CsGaSe3 (P21/c): theory against experiment

### Band gap
| source | value | notes |
|---|---|---|
| PBE | 1.68 eV | calculated |
| PBE0@PBE | 3.39 eV | calculated |
| HSE06 | 2.73 eV | calculated |
| HSE06@PBE | 2.63 eV | calculated |
| r2SCAN+rVV10 | 2.06 eV | calculated |
| r2SCAN | 2.11 eV | calculated |
| mBJ | 2.61 eV | calculated |
| PBEsol | 1.61 eV | calculated |
| vdW-DF-cx | 1.73 eV | calculated |
| LDA | 1.51 eV | calculated |
| expt. | 2.17 eV | optical gap, at an unstated temperature, by diffuse reflectance, on a powder |

### Volume
| source | value | notes |
|---|---|---|
| r2SCAN+rVV10 | 31.7 Å³/atom | calculated |
| SevenNet-0 (machine-learned potential) | 35.41 Å³/atom | calculated |
| PBE | 35.83 Å³/atom | calculated |
| PET-OMAD-S (machine-learned potential) | 31.32 Å³/atom | calculated |
| r2SCAN | 33.64 Å³/atom | calculated |
| PBEsol | 31.55 Å³/atom | calculated |
| expt. | 32.34 Å³/atom | diffraction |